{"formula": "tetragonal CuSi2BAs4", "sg": "#121", "xc": "DFT (r2SCAN)", "net moment [μB/atom]": 0.00}
{"formula": "monoclinic SmTaO4 (samarium tantalum oxide)", "sg": "#13", "xc": "hybrid DFT (HSE06)", "remark": "4f levels left out", "calculated band gap [eV]": 5.63, "lab value": "SmTaO4 (C2/c): optical gap = 3.68 eV (diffuse reflectance)"}
{"formula": "tetragonal Mg3BeSe4 (magnesium beryllium selenide)", "sg": "#121", "xc": "r2SCAN+rVV10", "bulk modulus [GPa]": 57}
{"formula": "cubic NaLiPdH6 (sodium lithium palladium hydride)", "sg": "#216", "xc": "r2SCAN+rVV10", "volume [Å³/atom]": 10.1}
{"formula": "monoclinic Co3NiB4 (cobalt nickel boride)", "sg": "#6", "xc": "DFT (r2SCAN)", "density [g/cm³]": 7.56, "energy above competing phases [meV/atom]": 6, "cohesive energy [eV/atom]": 5.73, "states at Fermi level [per eV per atom]": 0.37}
{"formula": "Lu2ZnS4", "sg": "R-3m", "xc": "DFT (r2SCAN)", "density [g/cm³]": 5.73, "energy above competing phases [meV/atom]": 21, "cohesive energy [eV/atom]": 5.06}
{"formula": "orthorhombic MgI2 (magnesium iodide)", "sg": "#72", "case": "(130) face", "xc": "r2SCAN+rVV10", "surface energy [J/m2]": 0.09}
{"formula": "trigonal SiBCP(01-12) surface", "sg": "#156", "xc": "DFT (r2SCAN)", "remark": "may be polar", "surface energy [J/m2]": 2.37}
{"formula": "Si5P6H2", "sg": "I-43m", "xc": "DFT (r2SCAN)", "calculated least direct gap [eV]": 1.77}
{"formula": "orthorhombic Ba2HgTe3 (barium mercury telluride)", "sg": "#62", "xc": "hybrid DFT (HSE06)", "calculated band gap [eV]": 1.53}
{"formula": "rhombohedral InTe (indium telluride)", "sg": "#160", "case": "temperature: 300", "xc": "r2SCAN+rVV10", "lattice thermal conductivity in its best direction at 300 K by the Boltzmann equation in r2SCAN [W/(m K)]": 7.40, "mean lattice thermal conductivity with one isotope of each element at 300 K by the Boltzmann equation in r2SCAN [W/(m K)]": 5.39, "share of the heat-carrying phonons' scattering that is by four-phonon collisions at 300 K by the Boltzmann equation in r2SCAN [%]": 19.0, "free path beyond which half of the heat is carried at 300 K by the Boltzmann equation in r2SCAN [nm]": 90.5, "lattice thermal conductivity along a at 300 K by the Boltzmann equation in r2SCAN [W/(m K)]": 7.40, "lattice thermal conductivity along b at 300 K by the Boltzmann equation in r2SCAN [W/(m K)]": 7.40, "lab value": "InTe (I4/mcm): thermal conductivity = 1 W/(m K) (300 K)"}
{"formula": "orthorhombic Sc3ZrN4 (scandium zirconium nitride)", "sg": "#65", "xc": "DFT (r2SCAN)", "spin polarisation of the current, negative for the minority spin [%]": 0.00, "lowest plasma frequency of any direction [eV]": 4.92, "highest plasma frequency of any direction [eV]": 5.15, "resistivity times mean free path [10⁻¹⁶ Ω m²]": 16.7, "resistivity times mean free path, along the best axis [10⁻¹⁶ Ω m²]": 16.2, "resistivity times mean free path, along the worst axis [10⁻¹⁶ Ω m²]": 17.7}
{"formula": "Sr2Ga2O5", "sg": "Ima2", "case": "wavelength: 248, thickness: 2000, diameter: 80, bias: 5, gap: HSE06, bands: semilocal", "xc": "a photodiode's simulation (drift-diffusion, with HSE06's gap and AMSET on r2SCAN's bands)", "photodiode bandwidth [GHz]": 4.86, "quantum efficiency at 248 nm [%]": 100, "bandwidth-efficiency product [GHz]": 4.86, "saturation current density [A/cm²]": 595.0}
{"formula": "trigonal Sc2ZrN3 (scandium zirconium nitride)", "sg": "#164", "xc": "r2SCAN, from the optical spectrum", "plasma energy of the free electrons [eV]": 4.92}
{"formula": "LiAu2Sn2", "sg": "Pmmn", "xc": "DFT (r2SCAN)", "volume [Å³/atom]": 21.2}
{"formula": "filled skutterudite EuFe4P12", "xc": "r2SCAN, Reuss's bound at 300 K", "Reuss bulk modulus at 300 K by r2SCAN [GPa]": 150.2}
{"formula": "tetragonal Zn-In-Pb compound ZnIn3Pb3", "sg": "#129", "xc": "DFT (r2SCAN)", "volume [Å³/atom]": 27.7}
{"formula": "CsBiUO6", "sg": "Imma", "case": "temperature: 900, bands: hse06, carriers: electrons, doping: 19", "xc": "AMSET without the carriers' screening of phonons (r2SCAN's bands fitted to HSE06's, with spin-orbit coupling)", "Seebeck coefficient with 10¹⁹ electrons per cm³ at 900 K by AMSET [μV/K]": -466, "peak power factor with electrons at 900 K by AMSET [μW/(cm K²)]": 1.4, "peak power factor with electrons at 900 K by AMSET along the best axis [μW/(cm K²)]": 3.6, "ratio of the best axis's peak power factor with electrons at 900 K by AMSET to the worst axis's at that doping": 21.9, "peak figure of merit with electrons at 900 K for an assumed lattice": 0.12}
{"formula": "trigonal ZnSi4C4", "sg": "#164", "xc": "DFT (r2SCAN)", "net moment [μB/atom]": 0.00}
{"formula": "majindeite (Mg2Mo3O8)", "xc": "DFT (r2SCAN)", "density [g/cm³]": 5.42, "energy above competing phases [meV/atom]": -57, "cohesive energy [eV/atom]": 5.74}
{"formula": "monoclinic WBO3", "sg": "#15", "xc": "r2SCAN+U", "energy of formation [eV/atom]": -2.09}
{"formula": "monoclinic CsNbO2F2(011) surface", "sg": "#7", "xc": "DFT (r2SCAN)", "surface energy [J/m2]": 0.46}
{"formula": "tetragonal ordered In0.8Ga0.2N", "sg": "#136", "case": "gap: G0W0, wavelength: 193, period: 100, width: 30, height: 150", "xc": "r2SCAN+rVV10 with the gap of G₀W₀@r2SCAN, with independent particles", "film's refractive index n at 193 nm": 2.20, "film's extinction coefficient k at 193 nm": 1.14}
{"formula": "L21 ScAg2In", "xc": "Meep, on r2SCAN", "contrast of the mask's dense lines [%]": 94.1, "mask's difference in best focus between two pitches [nm]": 12.5}